Calculated properties

Formula & Space group & System & Theory & Remark & Result & expt. \\
\hline
Nb2CO2 & R-3m & - & rev-vdW-DF2 & - & average DOS within approximately ±0.2 eV of the Fermi level 0.201 states/eV per atom & - \\
cubic PuPd$_{3}$C & #221 & - & r2SCAN & - & V/N 16 Å3/atom & - \\
tetragonal ordered Zr$_{0.75}$Ti$_{0.25}$O$_{2}$ & #121 & +0.8% equibiaxial strain in (001) & PET-MAD-S 1.6 (machine-learned potential) & - & E$_{strained}$ − E$_{unstrained}$ 2.236 meV/atom; average of the two in-plane principal stresses (tension taken as positive) 3.975 GPa & - \\
orthorhombic Nb$_{8}$Fe & #69 & under 8 GPa pressure & MS0 & - & average DOS within approximately ±0.2 eV of the Fermi level 0.906 states/eV per atom & - \\
Zr3Se4Te2 & C2/m & - & HSE06+D3(BJ) & - & theoretical minimum direct energy gap 0.721 eV & - \\
orthorhombic KTlAu$_{2}$I$_{4}$ & #23 & -1.2% equibiaxial strain in (010) & HSE06 & - & V/N 41 Å3/atom & - \\
Zn7Se6Te & R3m & - & Stillinger-Weber (force field) & - & V/N 24 Å3/atom & - \\
D022 NbNi$_{3}$ & - & - & AM05 & - & average DOS within approximately ±0.2 eV of the Fermi level 0.427 states/eV per atom; average band velocity magnitude at E$_{F}$ 3.951 10⁵ m/s & - \\
hexagonal NpCl$_{3}$ & #176 & - & SevenNet-0+D3(BJ) (machine-learned potential) & - & V/N 24 Å3/atom & volume = 25.36 Å³/atom (diffraction) \\
ZrPd5Zn & P4/mmm & - & MACE-MPA-0 (machine-learned potential) & - & G$_{H}$ 49.40 GPa; Hill-averaged Young's modulus 132.3 GPa; stiffness matrix element C11 199.8 GPa; stiffness matrix element C12 115.5 GPa; stiffness matrix element C13 113.0 GPa; stiffness matrix element C33 158.8 GPa & - \\
ZnPtBi2O8 & P2/m & - & PET-OMat-S (machine-learned potential) & - & K$_{0}$ 132 GPa & - \\
CoNiAl2 & Fm-3m & on the lattice of NiAgAl2 & AM05 & - & average DOS within approximately ±0.2 eV of the Fermi level 0.749 states/eV per atom; average band velocity magnitude at E$_{F}$ 3.660 10⁵ m/s; electron spin polarization in an energy window around E$_{F}$ -20.24 %; largest single-site spin moment (m$_{max}$) 0.458 μB & - \\
trigonal HfRuBr$_{6}$ & #162 & lattice fixed to that of HfRuI$_{6}$ & r2SCAN+rVV10 & - & theoretical minimum direct energy gap 1.852 eV & - \\
rhombohedral ordered Cd$_{0.75}$Zn$_{0.25}$Te & #160 & - & HSE06 & - & a 4.565 Å; cell length c 44.92 Å; ρ$_{calc}$ 5.610 g cm⁻³; average nearest-neighbor distance 2.773 Å & - \\
cubic RhBiTe & #198 & under 3 GPa pressure & PBEsol & - & V/N 22 Å3/atom & - \\
tetragonal Ca$_{2}$AsH & #129 & - & PET-OMat-S (machine-learned potential) & - & min. optical phonon freq. at Γ (imag. as negative) 89.53 1/cm & - \\
orthorhombic ScHf$_{2}$As & #63 & - & LDA (VWN) & - & average DOS within approximately ±0.2 eV of the Fermi level 0.934 states/eV per atom & - \\
triclinic CH$_{3}$F$_{2}$NOS & #2 & under 2 GPa pressure & r2SCAN+D4 & - & m$_{e}$* 1.09 m_e & - \\
MoRu5 & Cmmm & at 6 GPa & LDA & - & V/N 13 Å3/atom & - \\
Sr2ZrTaO6 & Fm-3m & - & PET-OMat-S (machine-learned potential) & - & V/N 14 Å3/atom & - \\
rhombohedral Al$_{6}$BP$_{7}$ & #160 & - & HSE06 & - & theoretical energy band gap 1.9 eV & - \\
Ba2NiOsO6 & Fm-3m & - & PBEsol & doubtful & magnetic moment per atom 0.4 μB per atom & Ba2NiOsO6 (P-3m1): saturation moment per atom = 0.071 μB (powder, 5 K, SQUID isothermal magnetization) \\
cubic Nb$_{6}$PdPt & #200 & - & HSE06 & - & V/N 17 Å3/atom & - \\
hexagonal HfS$_{2}$ & #194 & lattice fixed to that of TiS$_{2}$ & rev-vdW-DF2 & - & theoretical energy band gap 0.0 eV & unstrained HfS2 (CdI2-type layered hexagonal, P-3m1): band gap = 2.01 eV (single crystal, 300 K, optical absorption) \\
tetragonal MoRu$_{5}$CoAl$_{5}$ & #119 & - & PBEsol & - & formation energy per atom -0.6 eV/atom & - \\
Cd3MnTe4 & R3m & - & SevenNet-l3i5 (machine-learned potential) & - & min. optical phonon freq. at Γ (imag. as negative) 23.43 1/cm & - \\
rhombohedral MnAl$_{2}$GeO$_{6}$ & #146 & - & MACE-MPA-0 (machine-learned potential) & - & G$_{H}$ 91.53 GPa; Hill-averaged Young's modulus 238.4 GPa; stiffness matrix element C11 366.5 GPa; stiffness matrix element C12 168.1 GPa; stiffness matrix element C13 108.4 GPa; stiffness matrix element C33 322.3 GPa & - \\
Sc2Cu9Ga & P4/mmm & - & r2SCAN & - & formation energy per atom -0.1 eV/atom & - \\
orthorhombic ZnGaSnBi$_{3}$ & #44 & - & PBEsol & - & average DOS within approximately ±0.2 eV of the Fermi level 0.147 states/eV per atom & - \\
hexagonal RbY$_{2}$TlSe$_{4}$ & #187 & - & SG4 & - & theoretical minimum direct energy gap 2.417 eV & - \\
ZnS & P3m1 & - & PBEsol & - & m$_{e}$* 0.17 m_e & ZnS (F-43m): electron mass = 0.2 m_e (infrared cyclotron resonance in pulsed fields) \\
monoclinic TiCoB$_{2}$ & #14 & - & PBEsol & - & formation energy per atom -0.6 eV/atom & - \\